DFT results

| crystal | symmetry | case | theory | remark | result | experiment |
|---|---|---|---|---|---|---|
| SbTaO4 | Cmc21 | - | r2SCAN | - | volume 13.8 Å³ per atom | SbTaO4 (Pnna): volume 13.37 Å³/atom (diffraction) |
| orthorhombic Fe2HfSi2 | Pbcm | (010) surface plane, slab thickness = 6.9 Å | PBEsol | doubtful | electronic density of states near the Fermi level (within about 0.2 eV) 0.526 states/eV per atom; spin polarization near the Fermi level -1.19 %; maximum site-projected spin moment 1.262 Bohr magnetons | - |